Computed values

With DFT (r2SCAN), we obtain for NbRbCsF6 (P-31c, #163) a volume per atom of 21.1 Å³ per atom.
With r2SCAN+rVV10, we obtain for K3CeTb2S6 (C2/m) a volume per atom of 26.4 Å³ per atom.
With DFT (r2SCAN), we obtain for β-cerium disulfide a volume per atom of 22.5 Å³ per atom. In experiments on CeS2 (Pnma), the volume is 22.42 Å³/atom (diffraction).
Calculations on AlZn5Hf6 (Immm, #71) with DFT (r2SCAN) yield a volume per atom of 17.8 Å³ per atom.
Calculations on Ti2IrAuAl2 (P-6m2) with DFT (r2SCAN) yield a volume per atom of 15.6 Å³ per atom.
Calculations on AlAg2Mg (P4/mmm, #123) with DFT (r2SCAN) yield a volume per atom of 16.8 Å³ per atom.
With r2SCAN+rVV10, we obtain for PtNb2Se2S4 (C2/m, #12) a volume per atom of 20.6 Å³ per atom.
With r2SCAN+rVV10, we obtain for InGa5As4 (R3m) a volume per atom of 23.6 Å³ per atom.
With DFT (r2SCAN), we obtain for Ga4Ru2NiLa (R-3m, #166) a volume per atom of 16.9 Å³ per atom.
Calculations on Li4Eu3Bi4 (Immm) with r2SCAN+rVV10 yield a volume per atom of 25.9 Å³ per atom.
Calculations on AgCa2Ba (Cmcm, #63) with DFT (r2SCAN) yield a volume per atom of 39.1 Å³ per atom.
With r2SCAN+U, we obtain for NiRb3O3 (Cmcm, #63) a volume per atom of 21.5 Å³ per atom.
Calculations on Ba4Fe2PtO10 (Cmce) with r2SCAN+U yield a volume per atom of 14.7 Å³ per atom.
Calculations on Ag5Sr2Li5 (Pmmm, #47) with DFT (r2SCAN) yield a volume per atom of 21.6 Å³ per atom.
Calculations on perovskite samarium nickel oxide (Pnma, #62) with r2SCAN+U yield a volume per atom of 10.9 Å³ per atom. Experiment gives it a volume of 10.96 Å³/atom (diffraction).
With DFT (r2SCAN), we obtain for PdCu3Rb2F12 (R-3m, #166) a volume per atom of 15.4 Å³ per atom.